| formula | symmetry | case | functional | remark | result | experimental value |
|---|---|---|---|---|---|---|
| orthorhombic silicon monotelluride (SiTe) | Cmc21 | - | G0W0 with spin-orbit coupling | - | calculated E_gap 1.13 eV | SiTe (amorphous): optical gap 1.24 eV (mobility edge to mobility edge transition, pump-probe reflectivity) |
| orthorhombic gallium monoxide (GaO) | Imm2 | - | r2SCAN | - | incompressibility 77 GPa | - |
| orthorhombic potassium magnesium hydride (KMgH3) | Cmcm | - | r2SCAN | - | volume per atom 18.6 Å³/atom | KMgH3 (Pm-3m): volume 13.04 Å³/atom (diffraction) |
| hexagonal Ba3OSi | P63/m | - | r2SCAN | - | ε(0) 35.7 | - |
| orthorhombic barium orthotitanate (Ba2TiO4) | Fmm2 | - | TASK | - | calculated E_gap 2.92 eV | - |
| tetragonal Cu4S4Ti | I-42m | (001) surface plane | r2SCAN | - | surface energy 0.35 J m-2 | - |
| cubic germanium telluride (GeTe) | P213 | - | HSE06 | - | calculated minimum direct band gap 1.12 eV | - |
| monoclinic Cs4KNiO4 | P21/c | - | r²SCAN+U | - | formation enthalpy -1.21 eV per atom | - |
| TiNbO3N | P21 | - | DD-RSH-CAM with spin-orbit coupling | - | calculated DD-RSH-CAM direct–fundamental gap difference Eg,dir − Eg 0.17 eV | - |
| cubic Al3Cu9Sn | P-43m | - | r2SCAN | - | volumetric mass density 7.59 g/cm3; decomposition energy (negative if stable) 55 meV atom⁻¹; cohesive energy per atom 3.90 eV per atom; total density of states (TDOS) at EF 0.18 per eV per atom | - |
| trigonal BiRh3S6 | P-31c | (0001) surface plane | r2SCAN | may be polar | surface energy 0.65 J m-2 | - |
| ZnAlAsS | R3m | temperature: 300, grain: 20 | Boltzmann equation in r²SCAN | - | mean κ_lat at T = 300 K obtained by solving the phonon Boltzmann equation with r2SCAN force constants 17.29 W/(m K); smallest eigenvalue of the κL tensor at 300 K (r2SCAN-BTE) 17.27 W/(m K); κph anisotropy ratio (max/min, 300 K, r2SCAN-BTE) 1.00; r2SCAN BTE mode-averaged phonon linewidth normalized by frequency at 300 K 1.00 %; wave-like tunneling fraction of the lattice thermal conductivity at 300 K from the Boltzmann transport equation with r2SCAN 0.51 %; isotropically averaged lattice contribution to the thermal conductivity for a crystallite size of 20 nm at 300 K (DFT, r2SCAN) 3.8 W/(m K) | - |
| rhombohedral N6Ti7 | R-3 | - | r2SCAN | - | volumetric mass density 5.26 g/cm3; decomposition energy (negative if stable) 3 meV atom⁻¹; cohesive energy per atom 6.60 eV per atom; total density of states (TDOS) at EF 0.36 per eV per atom | - |
| tetragonal LaOTe | P4/nmm | - | LDA | - | volumetric mass density 7.14 g/cm3; decomposition energy (negative if stable) 161 meV atom⁻¹; total density of states (TDOS) at EF 0.93 per eV per atom | - |
| monoclinic Ga4GeNb4O48Sb4Sc4Ti7 | Cm | (100) surface plane | r2SCAN | - | surface energy 1.10 J m-2 | - |
| tetragonal Rh5Si2Sn | I4/mcm | - | PBEsol | - | modulus of rigidity 30 GPa; modulus of elasticity 87 GPa | - |